According to GFN1-xTB (tight binding), wurtzite boron monophosphide has a shear modulus (Hill average) of 137.1 GPa, a Young's modulus (Hill average) of 321.0 GPa, an energy relative to the P63/mmc structure of -497.1 meV/atom, a Poisson's ratio (Hill average) of 0.171 and a Vickers hardness (empirical estimate) of 20.69 GPa. Experimentally, BP (F-43m) has a shear modulus of 157 GPa (polycrystal, derived from nanoindentation modulus and X-ray bulk modulus), a Young's modulus of 362 GPa (polycrystal, nanoindentation) and a Poisson's ratio of 0.19. Experimentally, BP (sphalerite (L.T.), F-43m) has a microindentation hardness of 37 GPa.

According to SevenNet-0 (machine-learned potential), CuPt-ordered Ga0.5Al0.5As has a shear modulus (Hill average) of 30.12 GPa, a Young's modulus (Hill average) of 77.94 GPa, a Poisson's ratio (Hill average) of 0.294, a Vickers hardness (empirical estimate) of 4.548 GPa, a longitudinal speed of sound in a polycrystal of 4.881 km/s and a transverse speed of sound in a polycrystal of 2.638 km/s.